Computed values

Sr3In2Ge4 [C2/m] by PET-OMAD-S (machine-learned potential) => lowest optical phonon frequency at Γ (imaginary shown as negative) 56.22 1/cm
alpha-lead(IV) oxide [Pbcn] by DFT (r2SCAN) => unit-cell parameter a 5.057 Å, lattice constant b 5.957 Å, length of lattice vector c 5.489 Å, ρ 9.609 g/cm3, mean nearest-neighbor separation 2.140 Å [expt.: a = 4.947, b = 5.951, c = 5.497 Å (diffraction, on the paper's own axes), density = 9.8 g/cm³ (α (columbite), X-ray)]